Simulation summary

AM05 predicts that Si2ON2 (space group Cmc21) has a bulk modulus of 131 GPa.

HSEsol gives CdI2-type magnesium iodide a formation energy of -1.2 eV/atom. As measured, it has a formation enthalpy of -86 kcal/mol (298 K).

optB86b-vdW predicts that α-strontium has an elastic constant C33 of 15.3 GPa, an elastic constant C44 of 15.5 GPa and an elastic constant C66 of 15.5 GPa. When it is measured, the C44 is 9.9 GPa (from measured phonon spectra).

AM05 gives SmAlO3 (space group Pnma) (remark: 4f levels left out) a theoretical band gap of 4.8 eV.

optB86b-vdW predicts that hexagonal lanthanum oxide (space group P-3m1, trigonal) has a formation energy of -3.6 eV/atom. Experiment gives it a formation enthalpy of -1793.7 kJ/mol (A-type, 298 K).

vdW-DF2 gives chalcopyrite zinc germanium arsenide (space group I-42d, tetragonal) a theoretical band gap of 0.0 eV. Measurements on it find a band gap of 1.15 eV.

r2SCAN with spin-orbit coupling gives HgCl2 (space group Pnma) (on the r2SCAN+rVV10 structure) a theoretical least direct gap of 3.19 eV. In the lab, it shows a band gap of 4.4 eV.

MS2 predicts that kosmochlor (NaCrSi2O6) has an isotropic shear modulus of 78.1 GPa, an isotropic Young's modulus of 195 GPa, an isotropic Poisson's ratio of 0.251, an elastic constant C11 of 227 GPa, an elastic constant C12 of 93.1 GPa and an elastic constant C13 of 60.0 GPa.